First-principles data

Compound	Symmetry	Case	Theory	Remark	Result	experiment
tetragonal BrS4Y5	I4/m	-	anisotropic Eliashberg theory in r²SCAN	-	Tc (anisotropic Eliashberg, r2SCAN, any SOC correction included) 7.2 K	-
Mg6GaGe2	P-62m	-	r²SCAN+rVV10	-	Drude plasma frequency for E ∥ a 2.81 eV; plasma energy along the b direction 2.81 eV; plasma frequency ωp along c 6.29 eV; ωp (maximum over directions) 6.29 eV	-
monoclinic AsSc3Te3	P2_1/m	-	r²SCAN	-	formation energy per atom -1.43 eV atom⁻¹	-
orthorhombic Be2GaTi2	Cmmm	-	r²SCAN	-	formation energy per atom -0.37 eV atom⁻¹	-
trigonal Cd3STe2	P3m1	-	r²SCAN with independent particles and HSE06's gap, where absorption reaches 1 per μm	-	absorption onset (α = 1 μm⁻¹) 1.14 eV	-
tetragonal Mg3Te4Zn	I-42m	-	r²SCAN	-	high-frequency dielectric constant ε∞ (r2SCAN) 5.55	-
orthorhombic AlNZr3	Cmcm	-	Meep, on r²SCAN	-	polarization extinction ratio (PER) of the wire grid at 365 nm 27.5 dB; TM transmittance of the wire-grid polarizer at 365 nm 65 %	-
murdochite-type Ni6MnO8	Fm-3m	-	HSE	-	calculated band gap Eg 3.40 eV	-
PdSbSe	P213	-	r²SCAN, calibrated	-	¹²¹Sb Mössbauer isomer shift -2.60 mm/s	-
Aurivillius-phase BaBi2O9Ta2	I4/mmm	-	r²SCAN+rVV10	-	volume per atom 13.5 Å³/atom	volume 14.09 Å³/atom (diffraction)
tetragonal Cd2CuGaS4	I-4	temperature: 300	Boltzmann equation in the hybrid HSE06	-	orientation-averaged phonon thermal conductivity at room temperature calculated with the HSE06 hybrid functional 6.51 W m-1 K-1; LTC in the most thermally resistive direction at room temperature from the phonon Boltzmann equation at the HSE06 level 6.07 W m-1 K-1; ratio of largest to smallest principal lattice thermal conductivity at room temperature from the phonon Boltzmann equation at the HSE06 level 1.11; HSE06 mean relative line width of the phonon modes at room temperature from the Peierls-Boltzmann equation 2.15 %; off-diagonal fraction κOD/κL at room temperature from phonon Boltzmann transport at the HSE06 level 1.46 %	-
orthorhombic Co5Ge3La	Cmcm	-	r²SCAN, for the best-conducting or the mean polarisation	above a zero of ε1 at 3.43 eV that is too damped to count	lowest plasmon resonance energy (max-conductivity or avg. polarization) 16.14 eV	-
GaP	-	-	HSEsol	-	static k value 10.9	static permittivity 11.1 (cubic)
orthorhombic GaO4V	Cmcm	temperature: 300	Boltzmann equation in r²SCAN+U	-	directionally averaged κL at room temperature (BTE, r2SCAN+U) 12.66 W m-1 K-1; lowest directional κL at room temperature (r2SCAN+U, phonon BTE) 11.03 W m-1 K-1; ratio of maximum to minimum directional lattice thermal conductivity at room temperature from the Boltzmann transport equation with r2SCAN+U 1.37; mode-averaged phonon linewidth normalized by frequency at room temperature in r2SCAN with a Hubbard U correction 1.6 %; proportion of κ_lat carried by intermode tunnelling at room temperature calculated with r2SCAN+U 2.75 %	-
Pd5Cd2In	I4/mmm	-	r²SCAN+rVV10	-	modulus of rigidity (G) 49 GPa; Young's modulus (Y) 132 GPa	-
orthorhombic BrOTi	Pmmn	-	r²SCAN+D4	-	maximum local magnetic moment 0.66 μB; saturation magnetization 0.00 T; energy advantage of parallel spin alignment over the best alternative arrangement -13 meV per magnetic atom	-
orthorhombic GeS2Sc3	Immm	-	GGA-PBEsol	-	bulk modulus K 97 GPa	-
MgAlCrO4	Imma	temperature: 600, mass of: Cr, mass: 27.0	Boltzmann equation in r²SCAN+U, with Cr's mass set to 27	without scattering by spins	r2SCAN+U phonon thermal conductivity in the b direction at 600 K from the Boltzmann transport equation with one element's atomic mass changed 18.71 W m-1 K-1; κph ∥ c (600 K, phonon BTE, r2SCAN+U, mass of one atomic species changed) 19.12 W m-1 K-1	-
monoclinic Gd2HgO4	C2/m	temperature: 300, mass of: Hg, mass: 50.0	Boltzmann equation in the hybrid HSE06, with Hg's mass set to 50	without scattering by spins	lattice thermal conductivity along the b axis at room temperature from the Boltzmann transport equation in HSE06 with the atomic mass of one element changed 5.73 W m-1 K-1; c-axis lattice thermal conductivity κl at room temperature from Boltzmann transport with the HSE06 hybrid functional and a modified mass for one element 4.60 W m-1 K-1	-
LaSc3ZrSe8	R-3m	-	a learned potential, Reuss's bound at 300 K, on a structure that the potential relaxed and DFT didn't	-	KR (300 K, MLIP) 47.2 GPa	-
A15 Mo3Os	Pm-3n	(310) surface	r²SCAN	-	WF 4.43 eV	-
orthorhombic HfMo6Ta5	Immm	-	r²SCAN+rVV10	-	bulk modulus K 229 GPa	-
trigonal BiLaMn4O12	P-31m	-	r²SCAN+U	-	formation energy per atom -2.02 eV atom⁻¹	-
ThCo2Ga3	P6/mmm	-	r²SCAN	-	maximum local magnetic moment 0.93 μB; saturation magnetization 0.21 T; magnitude of the spin polarization at the Fermi level 31 %; energy advantage of parallel spin alignment over the best alternative arrangement 12 meV per magnetic atom	-
tetragonal In4Te	I4/m	-	r²SCAN+rVV10	-	crystallographic density Dx 7.10 g/cm3; E_compound − E_competing phases 104 meV per atom; crystal binding energy relative to isolated atoms 2.69 eV atom⁻¹; density of states at the Fermi energy 0.38 per eV per atom	-
D022 Al3Nb	-	-	r²SCAN	-	volume per atom 15.8 Å³/atom	-
monoclinic CS3Tl2	C2/c	-	HSEsol	-	calculated band gap Eg 2.47 eV	-
tetragonal MnZn8	I4/mmm	double counting: fixed, kelvin: 600, wavelength: 250	r²SCAN+DMFT at 600 K with a fixed double counting	-	energy gap of the paramagnetic phase in the DMFT optical-response calculation 0.0 eV; DMFT reflectance at 250 nm 75 %; α(250 nm) from DMFT 143.4 per μm; DMFT optical spectral weight below 0.5 eV relative to band theory 129 %; DMFT solar absorptance of a flat metal surface 26 %; visible light transmittance of a 10 nm metal film (DMFT) 13 %	-
half-Heusler NiSnZr	-	-	r²SCAN	-	crystallographic density Dx 7.80 g/cm3; E_compound − E_competing phases -205 meV per atom; crystal binding energy relative to isolated atoms 5.26 eV atom⁻¹	density 7.81 g/cm³ (MgAgAs type, X-ray density, X-ray powder diffraction)
CaNdAlO4	Cmcm	(021) surface	r²SCAN+rVV10	-	surface energy per unit area 1.74 J/m2	-
Ag2BeGeS4	I-4	-	G0W0 with the Wannier-Mott model (from r²SCAN)	with the binding by the Wannier-Mott model	calculated G0W0+BSE optical gap 2.72 eV; energy of the lowest-lying direct excitonic state at the G₀W₀+BSE level 2.72 eV	-
orthorhombic InNi4Sb	Cmcm	-	Eliashberg theory (on r²SCAN's linear response, with PBEsol's spin-orbit correction)	-	electronic heat capacity coefficient calculated with r2SCAN, after any correction for spin-orbit interaction 10.37 mJ/(mol K²); Tc (anisotropic Eliashberg, r2SCAN, any SOC correction included) 0.0 K; electron-phonon coupling constant λ 0.21; isotropic Migdal–Eliashberg critical temperature 0.0 K; electron–phonon coupling constant times mean square phonon energy (r2SCAN, including any spin–orbit correction) 77 meV²; Allen-Dynes logarithmic average frequency ωln (r2SCAN, any SOC correction included) 16.6 meV	-